Formula, Space group, System, Theory, Result, lab value
NiAs-type MgTe, P63/mmc, +3% biaxial strain in the (0001) plane, TPSS, mean electron mass 0.29 m_e, -
cubic tungsten trioxide, -, at 5 GPa, MS-B86bl, theoretical smallest direct gap 1.782 eV, "WO3 (P21/c) at ambient pressure: smallest direct gap = 3.5 eV (direct optical gap, photoelectrochemical)"
orthorhombic SnGeSeTe, "Pmmm, no. 47", at 2 GPa, r2SCAN-L, volume 26.5 Å³/atom, -
tetragonal SnBaLi2O4, "I-42m, no. 121", -, PBEsol+D3(BJ), volume 13.5 Å³/atom, -
orthorhombic BiSn4Ga2As, "Aem2, no. 39", -, DFT-PBEsol, density of states within about 0.4 eV of the Fermi level 0.174 states/eV per atom, -
Co5Ni7, Cmmm, -, DFT-HSE06, volume 11.3 Å³/atom, -
orthorhombic CuNiCoZr, "Pmmm, no. 47", on the lattice of TiCoNiCu, DFT-PBEsol, bulk modulus 296 GPa, -
tetragonal Ir3MoTi2Hf2, "I-4m2, no. 119", -0.5% biaxial strain in the (001) plane, DFT-PBEsol, volume 15.8 Å³/atom, -
Pb3CdSe4, P4/mmm, -4.5% uniaxial strain along [110], MS-B86bl, density of states within about 0.2 eV of the Fermi level 0.030 states/eV per atom, -
tetragonal Mo5Ti3, "P4/mmm, no. 123", -, DFT-HSE06, density of states within about 0.2 eV of the Fermi level 0.896 states/eV per atom, -
monoclinic IrMn2O4, "P2/m, no. 10", -, DFT-r2SCAN, theoretical band gap 0.59 eV, -
tetragonal Ni2CoTi, "P4/mmm, no. 123", -, mBEEF, net moment 0.21 μB/atom, -
Nb5Se4, I4/m, +1% biaxial strain in the (110) plane, WC, theoretical band gap 0.00 eV, "unstrained Nb5Se4 (I4/m): band gap = 0 eV (a metal, no gap)"
tetragonal CoGeOS, "P4/nmm, no. 129", -, r2SCAN+rVV10, density of states within about 0.2 eV of the Fermi level 0.458 states/eV per atom, -
trigonal AlBNSb, "P3m1, no. 156", -, optB88-vdW, density of states within about 0.4 eV of the Fermi level 0.242 states/eV per atom, -
rhombohedral calcium telluride, "R-3m, no. 166", -, HSE06+D3(BJ), theoretical smallest direct gap 2.990 eV; hole mass (harmonic mean over directions) 0.543 m_e, -
rhombohedral AlCr2ScO6, "R3, no. 146", -, M06, net moment 0.60 μB/atom, -
orthorhombic PdHf2N, "Cmcm, no. 63", -, BLYP, density of states within about 0.2 eV of the Fermi level 0.669 states/eV per atom, -
ScCd3AlO6, R3m, -, MACE-MPA-0 (machine-learned potential), energy of formation -2.11 eV/atom, -
hexagonal palladium(II) selenide, "P6_3/mmc, no. 194", -, BEEF-vdW, volume 19.3 Å³/atom, "PdSe (P42/mbc): volume = 19.50 Å³/atom (153 K, diffraction)"
SiSeS, P-4m2, on the lattice of GeSeS, rev-vdW-DF2, elastic constant C33 22.54 GPa; Poisson's ratio (Hill average) 0.207, -
InScN2, P3m1, -, HSE12s, theoretical band gap 1.87 eV, -
trigonal Hg2Cd2STe3, "P3m1, no. 156", -, rMS-RPBEl, volume 33.5 Å³/atom, -
trigonal Al2In2PAs3, "P3m1, no. 156", -, MACE-MPA-0 (machine-learned potential), volume 25.6 Å³/atom, -